We ran r2SCAN+U on Mo2ScZn3O8 (P-1) and found that its cell volume per atom is 12 Å^3/atom. We ran r2SCAN+rVV10 on SnAlCuS4 (Imma) and found that its cell volume per atom is 19 Å^3/atom. As measured, Nb7BaO9 (P4/mmm) has a volume of 12.86 Å³/atom (diffraction). We ran PBEsol on Nb7BaO9 (P4/mmm) and found that its cell volume per atom is 13 Å^3/atom. When In3Nb12Ta (Fm-3) is calculated with r2SCAN, the cell volume per atom is 19 Å^3/atom. We ran r2SCAN+rVV10 on PbCl2-type barium bromide chloride and found that its cell volume per atom is 32 Å^3/atom. When Hg3SeS2 (Cc) is calculated with vdW-DF-cx, the cell volume per atom is 27 Å^3/atom. When Mn3FeGe2 (Amm2) is calculated with r2SCAN, the cell volume per atom is 14 Å^3/atom. When YVO4 (I41/amd) is measured, the volume is 13.28 Å³/atom (diffraction). We ran HSE06 on zircon-type yttrium orthovanadate and found that its cell volume per atom is 13 Å^3/atom. Experimentally, K3EuV2O8 (P21/m) has a volume of 15.62 Å³/atom (diffraction). When K3EuV2O8 (P21/m) is calculated with r2SCAN, the cell volume per atom is 16 Å^3/atom. When La2O3 (Ia-3) is measured, the volume is 18.62 Å³/atom (diffraction). We ran HSE06 on hexagonal La2O3 (P-3m1) and found that its cell volume per atom is 16 Å^3/atom. We ran r2SCAN on RuSb3O7 (C2) and found that its cell volume per atom is 14 Å^3/atom. In experiments on Ti4Ni2O (Fd-3m), the volume is 12.98 Å³/atom (diffraction). We ran r2SCAN on Ti4Ni2O (Fd-3m) and found that its cell volume per atom is 13 Å^3/atom. When Zn2CdMg2Se5 (Imm2) is calculated with HSE06, the cell volume per atom is 26 Å^3/atom. We ran r2SCAN on Zn6Mo (Fm-3m) and found that its cell volume per atom is 16 Å^3/atom. When ZnAlSbTe (R3m) is calculated with r2SCAN+rVV10, the cell volume per atom is 29 Å^3/atom. When BeCdS2 (I-42d) is calculated with HSEsol, the cell volume per atom is 19 Å^3/atom. When NaRb3Te2 (Pmn21) is calculated with HSE06, the cell volume per atom is 42 Å^3/atom. We ran r2SCAN on IrAg2F6 (C2/m) and found that its cell volume per atom is 15 Å^3/atom. When NiCaAs2O7 (P21/c) is calculated with r2SCAN+U, the cell volume per atom is 13 Å^3/atom. In experiments on ZnBa2S3 (Pnma), the volume is 26.74 Å³/atom (diffraction). We ran r2SCAN on ZnBa2S3 (Pnma) and found that its cell volume per atom is 27 Å^3/atom. When SnSiTe3 (P-31m) is calculated with r2SCAN+rVV10, the cell volume per atom is 31 Å^3/atom. Experiment gives NiTi3S6 (R-3) a volume of 16.95 Å³/atom (diffraction). When NiTi3S6 (R-3) is calculated with r2SCAN, the cell volume per atom is 17 Å^3/atom. Experimentally, GaAsO4 (P3121) has a volume of 13.61 Å³/atom (173 K, diffraction). We ran r2SCAN on gallium arsenate (C2221) and found that its cell volume per atom is 15 Å^3/atom. We ran r2SCAN+rVV10 on Sc2SbTe (P4/mmm) and found that its cell volume per atom is 25 Å^3/atom. When SnGa3Sr2 (Fmmm) is calculated with r2SCAN, the cell volume per atom is 27 Å^3/atom. When Pd2CoF9 (P321) is calculated with r2SCAN, the cell volume per atom is 13 Å^3/atom. We ran r2SCAN+U on W2Y2O7 (C2/m) and found that its cell volume per atom is 12 Å^3/atom. When SnPd3Ba (Imma) is calculated with r2SCAN, the cell volume per atom is 24 Å^3/atom. When Fe9Hf2Th (R-3m) is calculated with r2SCAN, the cell volume per atom is 15 Å^3/atom. When Ag2GeTeS2 (Imm2) is calculated with r2SCAN, the cell volume per atom is 25 Å^3/atom. We ran r2SCAN+rVV10 on Sc2CO (R-3m) and found that its cell volume per atom is 12 Å^3/atom. We ran r2SCAN+rVV10 on Ba4Li3H10 (I4/mmm) and found that its cell volume per atom is 14 Å^3/atom.